Compound  Symmetry  Case  Method  Remark  Result  experimental value
HfZrSn2S8  P2/m  +4.5% shear strain between [100] and [010]  SCAN+rVV10  -  calculated E$_{g}$^dir 0.940 eV  -
CsYS2  R-3m  -  DFT (PBEsol)  -  calculated E$_{g}$^dir 2.518 eV  -
In4CO4  Cmc21  -  DFT-LDA  -  calculated E$_{g}$^dir 1.075 eV  -
tetragonal silver aluminum selenide  No. 115  biaxially strained by +3% in the (001) plane, cell otherwise fixed  HSE06 hybrid DFT  -  calculated E$_{g}$^dir 1.612 eV; median ħω of optical transitions 6.434 eV; ΔE vs. the undeformed cell 16.13 meV per atom; avg. in-plane stress (+ = tension) 3.223 GPa  unstrained AgAlSe2 (I-42d): band gap = 2.55 eV
orthorhombic chlorogermane  No. 36  (001) plane strained biaxially by +1%  HSE06+D3  -  calculated E$_{g}$^dir 6.298 eV; ΔE vs. the undeformed cell -0.020 meV per atom; avg. in-plane stress (+ = tension) 0.118 GPa  -
tetragonal ordered SrTe$_{0.5}$Se$_{0.5}$  No. 123  -  WC  -  calculated E$_{g}$^dir 0.758 eV  -
orthorhombic ordered Cd$_{0.6}$Hg$_{0.4}$S  No. 44  (001) plane strained biaxially by +0.75%  DFT (PBEsol)  -  calculated E$_{g}$^dir 0.284 eV  -
rhombohedral In$_{2}$Zn$_{2}$S$_{5}$  No. 160  -  DFT-LDA  doubtful: the gap is so narrow that the bands may be crossed or inverted  calculated E$_{g}$^dir 0.074 eV  band gap = 2.65 eV (IIIa, 77 K, direct, E perpendicular to c, reflection)